Within PBEsol, V2MoSi2 (P4/mbm) is found to have an electrical resistivity at 300 K of 56.9 μΩ cm.
rutile-type IrO$_{2}$ (uniaxial ε_[100] = +2%, ε$_{⊥}$ = 0) was studied in r²SCAN, where its electrical resistivity at 300 K equals 9.3 μΩ cm. As measured, unstrained IrO2 (P42/mnm) has a resistivity of 30 μΩ cm (295 K).
Al$_{2}$RuW (Ama2) (using the WRuIr$_{2}$ cell parameters) was studied in PBEsol, where its electrical resistivity at 300 K equals 157.0 μΩ cm.
Within PBEsol, Cu$_{2}$W (P6/mmm) is found to have an electrical resistivity at 300 K of 26.0 μΩ cm.